First-principles data

[r2SCAN+U] Fe2P2O7 (space group C2/c): cell volume per atom = 17.3 A^3/atom; vs expt.: Fe2P2O7 (P21/c): volume = 11.11 Å³/atom (298 K, diffraction)
[r2SCAN] GdPt2 (space group Imma): shear elastic modulus = 28 GPa, elastic modulus = 79 GPa
[r2SCAN] Ta2NiBe3 (space group P63/mmc): cell volume per atom = 11.7 A^3/atom
[r2SCAN+rVV10] LiBC (space group P6_3/mmc): shear elastic modulus = 141.5 GPa, elastic modulus = 328 GPa
[PBE] PrAuGe (space group P6_3mc): crystal density = 9.72 g/cm^3, energy relative to competing phases = -104 meV/atom, DOS at EF = 0.27 per eV per atom
[r2SCAN+U+rVV10] TiMoCl6 (space group C2): computed bandgap energy = 1.71 eV
[r2SCAN] MgRh3B (space group Pm-3m): formation energy from the elements = -0.42 eV/atom
[r2SCAN] Mn2CoSnN (space group P4/mmm): net magnetic moment μ = 0.27 Bohr magnetons per atom